## ZnCd3Se4O12 (P-1)
LDA results
atomic volume: 12.2 Å³/atom

## TiWSi4 (F222)
GGA-PBE results
atomic volume: 13.9 Å³/atom

## In3Ga2P3As2 (Imm2)
SevenNet-0 (machine-learned potential) results
atomic volume: 25.2 Å³/atom

## ordered W0.5Mo0.5Ge2 (Cmme)
MACE-MPA-0 (machine-learned potential) results
atomic volume: 15.6 Å³/atom

## cubic InN
PET-MAD-S 1.6 (machine-learned potential) results
atomic volume: 15.6 Å³/atom
experimental value: InN (P63mc): volume = 15.39 Å³/atom (diffraction)

## TiSi4C5 (Imm2)
GGA-PBE results
atomic volume: 11.0 Å³/atom

## B1 NbC
LAK results
atomic volume: 11.5 Å³/atom
experimental value: volume = 11.16 Å³/atom (diffraction)

## L10 FePt (P4/mmm)
MACE-MPA-0 (machine-learned potential) results
atomic volume: 14.1 Å³/atom
experimental value: volume = 13.70 Å³/atom (diffraction)

## Sb2Se3 (Pnma)
SevenNet-0+D3(BJ) (machine-learned potential) results
atomic volume: 26.1 Å³/atom
experimental value: volume = 27.09 Å³/atom (diffraction)

## Li2TaNbO6 (R3)
vdW-DF2 results
atomic volume: 12.0 Å³/atom

## Bi2Te3 (R-3m)
PBE+D3(BJ) results
atomic volume: 33.6 Å³/atom
experimental value: volume = 33.87 Å³/atom (diffraction)

## MgCdZn2O4 (Amm2)
PBEsol+U results
atomic volume: 13.5 Å³/atom

## Cs2SnI6 (Fm-3m)
PET-OMAD-S (machine-learned potential) results
atomic volume: 42.6 Å³/atom
experimental value: volume = 43.67 Å³/atom (293 K, diffraction)

## In2AlNSb2 (I-4m2)
GGA-PBEsol results
atomic volume: 25.4 Å³/atom

## YScV2Si4S4 (I4mm)
GGA-PBEsol results
atomic volume: 15.6 Å³/atom

## CaHfPt2 (Amm2)
LDA results
atomic volume: 19.0 Å³/atom